Compound  Symmetry  Case  experiment  Method  Remark  Result
ordered Sn₀.₅Ge₀.₂₅Si₀.₂₅O₂  Cmmm  -  -  GGA-PBEsol  without LO-TO splitting  highest-frequency Γ mode without LO–TO splitting 801 cm^-1
hexagonal CrSi₂  -  -  electron mass = 7 m_e (C40, density-of-states, approximate)  r²SCAN  -  average electron effective mass 0.88 mₑ
Rb₃K₃NiO₄  P6₃mc  -  -  PBE+U  -  net magnetic moment μ 0.18 μB/atom
NaNbO₃  R3m  [11̄00]–[112̄0] shear strain: +2.25%  -  GGA-PBEsol  -  strain energy E_s 1.218 meV atom⁻¹; shear stress τ 1.391 GPa
CaHf₂Pb₂  P4/nmm  -  -  MACE-MPA-0 (machine-learned potential)  -  lowest zone-center optical phonon frequency (negative if imaginary) 27.81 cm^-1
MgAl  P4/mmm  -  -  PBE+D4  -  N(E) within ~0.4 eV of E_F 0.391 states/eV per atom
La₂FeAlO₆  R3̄  (0001) biaxial strain, ε_∥ = +1.6%, ε_⊥ = 0  -  GGA-PBEsol  doubtful: the run may have ended in a false, metastable or unconverged electronic or spin state  net magnetic moment μ 0.10 μB/atom
ordered InSe₀.₅S₀.₅  -  two-dimensional crystal, uniaxially strained in-plane by +4%, normal to a shortest lattice vector  -  MACE-MPA-0 (machine-learned potential)  without LO-TO splitting  highest-frequency Γ mode without LO–TO splitting 261 cm^-1
SnPbSeTe  -  sheet  -  GLLB-SC  -  computed bandgap energy 0.88 eV
TiSiO4  F-43m  at 6 GPa  -  BLYP  -  volume per atom 20.4 Å3/atom
CoPt₃Cu₂  P3m1  (112̄0) biaxial strain, ε_∥ = -4.5%, ε_⊥ = 0  -  GGA-PBEsol  -  nearest-neighbor distance averaged over all atoms 2.461 Å; smallest first-neighbour distance of cobalt 2.367 Å; distance from Co to its farthest first-shell neighbor 2.681 Å
TaSi₃Ge₄  P4̄m2  -  -  GFN1-xTB (tight binding)  -  volume per atom 22.5 Å3/atom
Mo2SSe3  -  sheet, +1% uniaxial strain along a shortest lattice vector  -  SevenNet-0 (machine-learned potential)  -  strain energy E_s 0.654 meV atom⁻¹; 2D uniaxial stress σ (positive in tension) 0.669 N/m
AuCu I  -  -  volume = 14.39 Å³/atom (diffraction)  EAM (force field)  doubtful: it relaxed to a cell whose proportions differ from the given one's by over 8%  volume per atom 14.4 Å3/atom
ordered Hf₀.₅Zr₀.₂₅Ti₀.₂₅O₂  I4̄  under biaxial strain of +1.2% in the (100) plane  -  r²SCAN+D3(BJ)  -  direction-averaged hole mass m_h (harmonic mean) 1.894 mₑ; strain energy E_s 2.383 meV atom⁻¹; mean biaxial stress (tension positive) 3.060 GPa
ordered Hf₀.₅Zr₀.₅N  Pmma  -  -  GGA-PBEsol  -  N(E) within ~0.4 eV of E_F 0.253 states/eV per atom; energy relative to the ordered C2/m structure 3.594 meV atom⁻¹